Simulation summary

Crystal; Space group; Case; Method; Remark; Result; experimental value
HfSc2N3; I4/mmm; -; r²SCAN; -; K0 238 GPa; -
AuAg7Pd4; P-1; -; r²SCAN+rVV10; -; "calculated density 11.83 g/cm³; energy above the lowest-energy combination of other phases 9 meV atom⁻¹; crystal binding energy relative to isolated atoms 3.73 eV atom⁻¹; DOS at the Fermi level 0.27 per eV per atom"; -
In2O5P; P-1; -; r²SCAN+rVV10; -; mean atomic volume 12.3 Å3/atom; volume = 12.28 Å³/atom (diffraction)
ZrHf7O16; I-4m2; (101) surface plane; G0W0 from r²SCAN, with the vacuum from r²SCAN; about 0.6 eV more on a face of like energy; "EA (G0W0, most stable surface) 2.00 eV; ionisation potential of the most stable crystal face from one-shot GW 8.68 eV"; -
InBi3S6; R3m; -; HSE06; -; calculated band gap 1.46 eV; -
PtRh24Co23As24; Pm; -; r²SCAN; the magnetic order is undecided; net spin moment 0.27 μB per atom; -
Pt5GeP; P4/mmm; (001) surface plane; r²SCAN; -; work function φ 5.70 eV; -
Sc5Te2; C2/m; -; r²SCAN+rVV10; -; heat of formation -0.74 eV atom⁻¹; -
Sr3V2O8; R-3; -; r²SCAN; -; net spin moment 0.00 μB per atom; -
Mn4RbO8; C2/m; -; r²SCAN; -; "calculated density 5.10 g/cm³; energy above the lowest-energy combination of other phases 9 meV atom⁻¹; crystal binding energy relative to isolated atoms 4.87 eV atom⁻¹; DOS at the Fermi level 0.24 per eV per atom"; -
SrLa2Se4; I-42d; (100) surface; the study of adsorption in HSE06+D4 (starting from r²SCAN's structures); -; adsorption energy ΔE_S calculated with HSE06+D4 -0.29 eV; -
ZnRu47Co16; Cm; -; r²SCAN; -; "calculated density 11.70 g/cm³; energy above the lowest-energy combination of other phases 133 meV atom⁻¹; crystal binding energy relative to isolated atoms 5.70 eV atom⁻¹; DOS at the Fermi level 0.93 per eV per atom"; -
InRh5Hf2; Pbam; -; r²SCAN; -; net spin moment 0.00 μB per atom; -
3R-CrCuO2; -; -; r²SCAN+U+rVV10; -; "calculated density 5.66 g/cm³; energy above the lowest-energy combination of other phases -59 meV atom⁻¹"; -
AlInSb2; P-4m2; neutral vacancy on the indium sublattice (V_In); r²SCAN+rVV10; -; net magnetic moment of the vacancy supercell relative to the pristine supercell 0.00 μ_B; -
ZrTi3As2; I4mm; (112) surface, slab: large; RPBE; -; E_ads(Cl) from RPBE -2.594 eV; -
Hg2TeS; R3m; neutral Hg vacancy; r²SCAN+rVV10; -; net magnetic moment of the vacancy supercell relative to the pristine supercell 0.00 μ_B; -
ZnCN2; I-42d; -; an optimally tuned hybrid with spin-orbit coupling; -; calculated band gap 6.00 eV; band gap = 4.32 eV (indirect gap)
Sn2Zr3; P4/mbm; -; r²SCAN; -; net spin moment 0.00 μB per atom; -
RbPrO2; R-3m; (10-17) surface; r²SCAN; -; specific surface energy 0.59 J/m²; -
K2PtC4N4; Pccn; -; DD-r²SCANH with spin-orbit coupling; -; calculated band gap 3.99 eV; -
Au3Zn; Pm-3m; -; r²SCAN; -; "calculated density 16.36 g/cm³; energy above the lowest-energy combination of other phases 26 meV atom⁻¹; crystal binding energy relative to isolated atoms 3.06 eV atom⁻¹; DOS at the Fermi level 0.30 per eV per atom"; -
Ga3IrBa; Imma; -; r²SCAN+rVV10; -; net spin moment 0.00 μB per atom; -
Pd9Ba2Sb3; C2/c; (001) surface plane; GGA-PBEsol; -; specific surface energy 0.92 J/m²; -
Au2SbS2; C2/m; -; G0W0 with spin-orbit coupling; -; calculated band gap 1.25 eV; -
olivine-type MnCaGeO4; -; -; HSE06; -; calculated band gap 3.46 eV; -
Mn2B3; Cmcm; (131) surface plane, non-spin-polarized; r²SCAN; -; specific surface energy 1.37 J/m²; -
Ni2Hf; I4/mmm; (110) surface plane; r²SCAN; on (110), with the saddle 0.45 eV below the gas; Ea(NH3(g) dissociative adsorption, r2SCAN) 0.00 eV; -
SnCuAg2S4; I-42m; -; r²SCAN+rVV10; -; net spin moment 0.00 μB per atom; -
PdNa2O2; Immm; -; G0W0 with spin-orbit coupling; -; calculated band gap 3.41 eV; -
Zr3Ca2O8; C2/m; start: r²SCAN; G0W0 from r²SCAN; -; "lowest direct Eg^QP (G0W0 from r2SCAN) 6.25 eV; energy of the minimum direct gap above Eg in r²SCAN-based G₀W₀ 0.10 eV"; -
TiZr2N; Immm; -; r²SCAN; −2.62 eV on another face; r²SCAN adsorption energy of OH -2.401 eV; -